How well do first-principles methods describe Y4BBr6 (C2/c)?

Volume: lab: 27.70 Å³/atom (diffraction) | calculated: r²SCAN+rVV10 27.78 Å³/atom